Compound & Symmetry & experiment & Theory & Remark & Magnetic moment [Bohr magnetons per atom] \\
\hline
Sn$_{4}$CaTe$_{5}$ & I4/mmm, tetragonal & - & optB86b-vdW & - & 0.00 \\
Ag2PbGeS4 & Ama2 & - & HSE06 & - & 0.00 \\
Mn$_{3}$Ni$_{2}$O$_{8}$ & P6$_{3}$mc, hexagonal & - & r2SCAN+U & the magnetic order is undecided & 0.00 \\
C15 dysprosium dialuminide & - & saturation moment per atom = 3.043 μB (powder, 4.2 K, vibrating-sample magnetometry) & r2SCAN & 4f moments left out & 0.00 \\
HfGe & Pnma, orthorhombic & - & PBEsol & - & 0.00 \\
Mg$_{7}$Si$_{8}$O$_{24}$ & C2/m, monoclinic & - & r2SCAN & - & 0.00 \\
zinc-blende CuCl & F-43m & - & r2SCAN+rVV10 & - & 0.00 \\
PtNdSb & P6$_{3}$mc, hexagonal & - & r2SCAN & 4f moments left out & 0.00 \\
rutile titanium dioxide & - & - & r2SCAN+U & - & 0.00 \\
fcc lead & - & - & r2SCAN+rVV10 & - & 0.00 \\
Nb$_{5}$Ca$_{5}$O$_{17}$ & Pnnm, orthorhombic & - & r2SCAN & - & 0.00 \\
MgPbO$_{3}$ & R$\bar{3}$, rhombohedral & - & r2SCAN & - & 0.00 \\